compound  symmetry  functional  remark  formation energy from the elements [eV per atom]  lab value
rhombohedral arsenous iodide  R-3  vdW-DF2  -  -0.20  formation enthalpy = -13.5 kcal/mol
orthorhombic CsSmGeSe4  P212121  HSE06+D3  -  -1.36  -
antifluorite disodium selenide  -  r2SCAN+rVV10  -  -1.25  formation enthalpy = -341.4 kJ/mol (298 K)
orthorhombic ZnSiN2  Pna21  RPBE  -  -0.60  -
tetragonal BiOI  P4/nmm  HSEsol  -  -0.98  -
rutile cobaltous fluoride  -  r2SCAN  -  -2.26  formation enthalpy = -692 kJ/mol (single crystal, 298 K)
monoclinic zinc hexathiohypodiphosphate  C2/m  r2SCAN-L  -  -0.48  -
hexagonal Ti2CS  P63/mmc  MS2  -  -1.35  -
tetragonal copper iron disulfide  I-42d  MS2  -  -0.31  formation enthalpy = -194.9 kJ/mol (chalcopyrite, 298 K)
Ni2Mo3O8  P63mc  revPBE  -  -1.39  -
Ho-211 (BaHo2CuO5)  -  revPBE  -  -2.55  -
B2 CoAl  Pm-3m  BEEF-vdW, with its ensemble's spread  -  -0.58  formation enthalpy = -26.4 kcal/mol, or -0.572 eV/atom (298 K)
trigonal SrBi2O6  P-31m  vdW-DF2  -  -1.53  -
YNiGe3  Cmmm  HSE06  -  -0.64  -
orthorhombic calcium magnesium silicide  Pnma  vdW-DF2  -  -0.44  -
rock-salt calcium monoselenide  -  RPBE  -  -1.95  formation enthalpy = -368.2 kJ/mol (B1, 298.15 K)
K3SmGa3B12S12I  P6322  BLYP  -  -0.85  -
C15 LuRh2  -  HSEsol  -  -0.86  -
L12 YPt3  Pm-3m  BEEF-vdW  -  -1.01  formation enthalpy = -348 kJ/mol (give or take 0.021, by direct synthesis calorimetry)
KInSe2  C2/c  LDA  -  -0.89  -
tetragonal ytterbium vanadate  I41/amd  revPBE+D3  -  -2.62  -
cubic CsSnCl3  Pm-3m  HSE06, corrected for spin-orbit coupling  -  -1.50  -
K3Nb2AsSe11  Cc  RPBE  it relaxed far from the starting structure  -0.70  -
Rb2In2(Te4O10)(TeO3)2  P-1  HSE06, corrected for spin-orbit coupling  -  -1.24  -
TlCr5Se8  C2/m  SCAN  -  -0.79  -
B2 ScAu  -  BLYP  -  -0.89  formation enthalpy = -152 kJ/mol
monoclinic K6Yb3P5S20  C2/c  RPBE  -  -0.94  -
monoclinic potassium ytterbium double tungstate  -  r2SCAN, corrected for spin-orbit coupling  -  -2.67  -
tetragonal La5Si3  I4/mcm  optB86b-vdW  -  -0.63  -
Magnéli phase tetravanadium heptoxide  -  PBE+D3  -  -2.33  formation enthalpy = -2.5 eV/atom (298 K)
tetragonal diplatinum silicide  I4/mmm  HSEsol  -  -0.86  formation enthalpy = -190 kJ/mol (298.15 K, calorimetry)
AlB2-type titanium diboride  P6/mmm  PET-OMATPES (a learned potential that was trained on r2SCAN), at its own relaxed structure and not DFT's  -  -1.11  formation enthalpy = -323.84 kJ/mol (AlB2 type, 298 K)